Simulation summary

Ba8C8F16O24TcZn7 (space group Pm) | HSE06 | calculated band gap: 2.50 eV
Cd2I6Pb (space group R-3) | HSE06 | calculated band gap: 3.30 eV
K2TeS3 (space group P-3) | HSE06 | calculated band gap: 3.58 eV
FeTi3 (space group Immm) | r2SCAN | calculated band gap: 0.00 eV
Ba5O6Sr (space group C2/m) | HSE06 | calculated band gap: 3.48 eV
TlCaI3 (space group Cmcm) | HSE06 | calculated band gap: 4.17 eV
anatase (O2Ti) | an optimally tuned hybrid | calculated band gap: 3.78 eV [experiment: band gap = 3.2 eV (anatase, bulk value)]
Ca2Bi10O17 (space group P1) | G0W0 with spin-orbit coupling | calculated band gap: 3.53 eV
GeHfTe3 (space group Pnma) | HSE06 | calculated band gap: 0.54 eV
Ca3Cu12O48Sn16V (space group Fmm2) | HSE06 | calculated band gap: 1.70 eV
Fe3GaSi2 (space group P6/mmm) | PBEsol | calculated band gap: 0.00 eV
Ag2CdGeS2Te2 (space group C2) | HSE06 | calculated band gap: 1.11 eV
AgCd2GaO4 (space group I-42m) | HSE06 | calculated band gap: 1.09 eV
NaPt4Ge4 (space group I422) | r2SCAN | calculated band gap: 0.00 eV
Cd2CuGaSe4 (space group I-42m) | HSE06 with spin-orbit coupling | calculated band gap: 1.25 eV
Mn2Pd9Tl (space group P4/mmm) | r2SCAN | calculated band gap: 0.00 eV
Ge2N3Na (space group Cmc2_1) | HSE06 | calculated band gap: 3.95 eV
ordered Sr0.5Ca0.5UO4 (space group R-3m) | DD-RSH-CAM with spin-orbit coupling | calculated band gap: 4.55 eV
ordered Ga0.25Al0.75N (space group Pm) | G0W0 with spin-orbit coupling | calculated band gap: 5.52 eV [experiment: Ga0.25Al0.75N (alloy, wurtzite, P63mc): band gap = 5.25 eV (film, 300 K, deep-UV photoluminescence)]
HfVO4 (space group P2/c) | HSE06 | calculated band gap: 2.78 eV
Be15Ge16InP32 (space group P-4) | HSE06 | calculated band gap: 0.00 eV
CuHg2GaS4 (space group I-4) | HSE06 | calculated band gap: 0.98 eV
X1-Lu2O5Si | r2SCAN+rVV10 | calculated band gap: 5.22 eV [experiment: Lu2O5Si (C2/c): optical gap = 6.6 eV (8 K)]
brannerite-type CdO6V2 | HSE06 | calculated band gap: 3.62 eV